First-principles data

At the PET-OMat-S (machine-learned potential) level, InScN$_{2}$ [P3m1] shows a G$_{Hill}$ of 50.54 GPa, an aggregate Young's modulus Y (VRH) of 134.0 GPa, a C$_{11}$ of 212.3 GPa, a C$_{12}$ of 105.3 GPa, a C$_{13}$ of 90.85 GPa and a C$_{33}$ of 166.9 GPa.
According to GGA-PBEsol, Sr2SnTiO6 [I4/m] (-1.5% biaxial strain in the (100) plane, other dimensions held) has an energy difference ΔE with respect to the unstrained lattice of 8.030 meV atom⁻¹ and an average in-plane stress (tensile positive) of -6.685 GPa.
According to DFT-LDA, W$_{3}$TiCN$_{3}$ [P3m1] has a DOS within ~0.2 eV of E$_{F}$ of 0.458 states/eV per atom.
According to GGA-PBE, WRb$_{2}$Cl$_{6}$ [Fm-3m] has a bulk modulus of 10 GPa.
According to optB86b-vdW, osmium [P6$_{3}$/mmc] has a DOS within ~0.2 eV of E$_{F}$ of 0.612 states/eV per atom, a mean magnitude of the group velocity on the Fermi surface of 7.805 10⁵ m/s, a G$_{Hill}$ of 265.5 GPa, an aggregate Young's modulus Y (VRH) of 658.0 GPa, a C$_{11}$ of 760.1 GPa and a C$_{12}$ of 240.3 GPa. Measurements on Os (P63/mmc) find a shear modulus of 275.2 GPa (single crystal, Hill average of measured single-crystal constants), a Young's modulus of 675.2 GPa (single crystal, Hill average of measured single-crystal constants), a C11 of 749.5 GPa (single crystal, 300 K) and a C12 of 229.9 GPa (single crystal, 300 K).
At the GFN1-xTB (tight binding) level, CSi$_{3}$ [P3m1] shows a C$_{44}$ of 50.72 GPa, a Poisson's ratio ν$_{H}$ in the Hill approximation of 0.270, an empirical Vickers hardness estimate of 9.459 GPa, a polycrystalline longitudinal elastic wave velocity v$_{l}$ of 8.994 km s⁻¹, a transverse elastic wave velocity in the polycrystal of 5.052 km s⁻¹ and a Debye temperature (elastic) of 660.4 K.
According to GGA-PBE, AlTi$_{6}$BSb [P-6] has a volume of 16.2 Å³/atom.
At the GGA-PBE level, BiSbTe3 [C2] shows an average electron effective mass of 0.29 mₑ.
At the GGA-PBEsol level, cubic zinc sulfide (+1% biaxial strain in the (001) plane) shows a ρ of 4.184 g/cm3, a mean nearest-neighbor separation of 2.325 angstrom, a shortest Zn–neighbor distance in the first coordination shell of 2.325 angstrom, a longest Zn bond length in the first coordination shell of 2.325 angstrom and an out-of-plane strain ε$_{⊥}$ for the (001) orientation of -1.230 %. In the lab, unstrained ZnS (sphalerite, F-43m) shows a density of 4.1 g/cm³.
According to GGA-PBEsol, ZrNbO4 [P21/m] (on the lattice of ZrTiO4) (remark: doubtful) has a DOS within ~0.4 eV of E$_{F}$ of 0.521 states/eV per atom.
According to GGA-PBE, Fe$_{2}$BSb [P2$_{1}$] (+1.5% biaxial strain in the (001) plane) has an a of 4.138 angstrom, a lattice parameter b of 5.100 angstrom, a unit-cell edge length c of 5.380 angstrom, a ρ of 7.168 g/cm3, a mean nearest-neighbor separation of 2.169 angstrom and a shortest Fe–neighbor distance in the first coordination shell of 1.976 angstrom.
According to GGA-PBEsol, Al2Ti [Fm-3m] has a lowest optical phonon frequency at Γ (imaginary shown as negative) of 239.7 cm⁻¹.
At the PET-OMat-S (machine-learned potential) level, BeZn3S4 [P3m1] (-1% biaxial strain in the (11-20) plane) shows a volume of 18.6 Å³/atom.
According to PET-OMat-S (machine-learned potential), CuLiO$_{2}$ [P3m1] has a volume of 9.7 Å³/atom.
According to HSE, a 2D form of SnGeRhVTe$_{6}$ has a maximum local spin moment of 2.000 Bohr magnetons.
According to DFT-LDA, rock-salt tin selenide has a volume of 25.6 Å³/atom. As measured, SnSe (Fm-3m) has a volume of 27.27 Å³/atom (diffraction).